Simulation summary

crystal  space group  case  theory  remark  result  expt.
S3 Se1 Sn4  Pm  -  LDA  -  CBM effective mass 0.20 m_0  -
Ga5Al2N7  R-3m  -  PBE  -  orientationally averaged effective hole mass (harmonic average) 0.738 m_0  -
Cd2 S2 Se1 Zn1  P3m1  +0.75% biaxial strain in the (0001) plane  PBEsol  -  CBM effective mass 0.10 m_0  -
Cl4 Mg1 Ni1  -  sheet  PBE  -  net magnetic moment μ 0.33 Bohr magnetons per atom  -
Al2 As1 Bi2 In1  Cm  -  PET-MAD-S 1.6 (machine-learned potential)  -  cell volume per atom 30.6 Å^3/atom  -
Cd2 S1 Se1  R3̄m  +1.6% biaxial strain in the (0001) plane  PBE+D3  doubtful: the average over energy may be far from the value at the Fermi level itself, and can even change the other way  D(E) averaged from about 0.2 eV below to about 0.2 eV above EF 0.107 states/eV per atom  -
Al2 La1 Lu1 O6  R32  -  PBE  -  orientationally averaged effective hole mass (harmonic average) 0.943 m_0  -
Ge-I  -  -  GFN1-xTB (tight binding)  without LO-TO splitting  highest-frequency Γ mode without LO–TO splitting 228 cm⁻¹  highest zone-centre phonon = 300 cm⁻¹ (at room temperature, by Raman spectroscopy, on intrinsic Ge)
Ni1 Ru1 Ta1 Ti1  F4̄3m  at 2 GPa  PBE  -  lattice parameter along the a axis 6.170 Å; crystal density 10.99 g/cm3; average nearest-neighbor distance 2.672 Å; average distance from the Ni site to its 8 nearest neighbors 2.672 Å  -
F1 H2 Sc1  P4/mmm  -  PET-MAD-S 1.6 (machine-learned potential)  -  bulk modulus 57 GPa  -
Ga9 Gd1 Ni2  P6/mmm  -  PBE+U  -  cell volume per atom 17.6 Å^3/atom  -
Nb3 P4 Ta1  C2  +1.5% biaxial strain in the (010) plane  PBEsol  -  calculated band gap 0.00 eV  -
La3 O6 Y1  Cm  +1% biaxial strain in the (001) plane  PBEsol  doubtful  orientationally averaged effective hole mass (harmonic average) 2.304 m_0  -
K3 Nb1 O8  I4̄2m  +1% biaxial strain in the (110) plane  PET-OMAD-S (machine-learned potential)  -  cell volume per atom 15.1 Å^3/atom  -
O6 Si2 Sn1  C222  +3% uniaxial strain along [010]  PBEsol  -  maximum first-shell bond length around oxygen 1.624 Å; average transverse strain -0.998 %  -
InGaAs2  P3m1  -  HSE06  -  calculated Eg^dir 0.530 eV  Ga0.5In0.5As (alloy, F-43m): band gap = 0.72 eV (polycrystal, 300 K, direct, n = 5e16 to 2.5e18 cm-3, photoconductivity)
V1 Zn3  Pm3̄m  -  PBEsol  -  elastic stiffness coefficient c44 98.82 GPa; VRH Poisson's ratio 0.265; polycrystalline longitudinal sound velocity 5.527 km s⁻¹; transverse acoustic velocity vT in polycrystalline form 3.125 km s⁻¹; ΘD (elastic) 436.2 K  -
Ti3Ta2Nb3C4  P3m1  +3.6% biaxial strain in the (0001) plane, other dimensions held  PBEsol  -  D(E) averaged from about 0.4 eV below to about 0.4 eV above EF 0.778 states/eV per atom; E_strain 52.71 meV per atom; mean in-plane normal stress in the tension-positive convention 15.95 GPa  -
zinc blende MgS  -  -  PBE  -  cell volume per atom 23.6 Å^3/atom  MgS (Fm-3m): volume = 17.61 Å³/atom (diffraction)
Al3 B3 P1 Sb5  P3m1  -  LAK  doubtful: the gap is so narrow that the bands may be crossed or inverted  calculated Eg^dir 0.126 eV  -
Al1 Co1 Ta1 Ti1  Pmmm  -  PBE  -  cell volume per atom 14.9 Å^3/atom  -
Pd3Cu  Cmmm  -  PBEsol  doubtful  average band velocity magnitude at EF 3.340 10⁵ m/s  -
hexagonal Laves phase NbFe₂  -  -4.5% biaxial strain in the (0001) plane  PBE  doubtful  net magnetic moment μ 0.21 Bohr magnetons per atom  -
Br2 Cu1 F1 Ta1  Pmmm  -  PET-OMat-S (machine-learned potential)  without LO-TO splitting  highest-frequency Γ mode without LO–TO splitting 480 cm⁻¹  -